Fe2Ni9As in P4/mmm, at 7.5 GPa / GGA-PBEsol / volume 10.4 Å³ per atom
Ba2TaO4 in I4/mmm, #139, +1.6% [001] uniaxial strain / MACE-MPA-0 (machine-learned potential) / volume 17.1 Å³ per atom
Ca2PdPt5Al4 in Cmmm / r2SCAN-L / volume 17.9 Å³ per atom
Fe5Co6Pb in Immm / GGA-PBEsol / volume 11.9 Å³ per atom
ScMo2AlIn3 in Cm, #8 / GGA-PBEsol / volume 18.8 Å³ per atom
TaFe2B4 in Immm, #71 / PET-OMat-S (machine-learned potential) / volume 8.6 Å³ per atom
NaAc2RuSe6 in Fm-3m, #225 / r2SCAN meta-GGA (remark: not the ground state) / volume 25.7 Å³ per atom
PtSn in Pm-3m, #221 / r2SCAN meta-GGA / volume 18.8 Å³ per atom; vs measured: PtSn (P63/mmc): volume 19.81 Å³/atom (diffraction)
HfZrVTe6 in Cm, #8, FM state / rVV10 / volume 29.9 Å³ per atom
HgInGa4Se8 in P-42m, #111, biaxially strained by -1% in the (001) plane / CHGNet 0.3.0 (machine-learned potential) / volume 27.1 Å³ per atom
ZrTi2Se6 in C2/m, #12, biaxially strained by -2% in the (001) plane / rev-vdW-DF2 / volume 23.3 Å³ per atom
Cu2HgGeSe2Te2 in Amm2, #38 / GAM / volume 28.7 Å³ per atom
Ba4BiTe2I in I4/mmm, #139 / PET-MAD-S 1.6 (machine-learned potential) / volume 44.8 Å³ per atom
Nb4AlGa in Cmmm, #65 / DFT-LDA / volume 16.5 Å³ per atom
CV2 in P-3m1, -2.4% uniaxial strain along [0001] / GFN1-xTB (tight binding) / volume 10.7 Å³ per atom; vs measured: unstrained CV2 (Pbcn): volume 10.99 Å³/atom (diffraction)
HgAl2Po4 in I-4, +2% biaxial strain in the (001) plane / GAM / volume 40.5 Å³ per atom
IrCoAl2 in P4/mmm, #123, biaxially strained by +3% in the (001) plane / PET-OMat-S (machine-learned potential) / volume 13.2 Å³ per atom
Ge4S3Te in Amm2 / r2SCAN meta-GGA / volume 22.7 Å³ per atom
PbHgSeTe in P2/m, #10 / PET-OMat-S (machine-learned potential) / volume 30.0 Å³ per atom
Ca3CoC4 in C2/m, #12 / GGA-PBEsol / volume 14.9 Å³ per atom
Rh3IrAl4 in P4/mmm, #123, biaxially strained by +2% in the (110) plane / GGA-PBEsol / volume 13.5 Å³ per atom
θ-Al2Cu, biaxially strained by +1.2% in the (100) plane / r2SCAN meta-GGA / volume 14.6 Å³ per atom; vs measured: unstrained Al2Cu (I4/mcm): volume 14.96 Å³/atom (diffraction)
Zn5CdGeO8 in Immm / r2SCAN meta-GGA / volume 10.8 Å³ per atom
Cu2ZnSiS4 in Pc, -1.5% uniaxial strain along [100] / HSE06 hybrid DFT / volume 18.2 Å³ per atom; vs measured: unstrained Cu2ZnSiS4 (Pmn21): volume 18.26 Å³/atom (296 K, diffraction)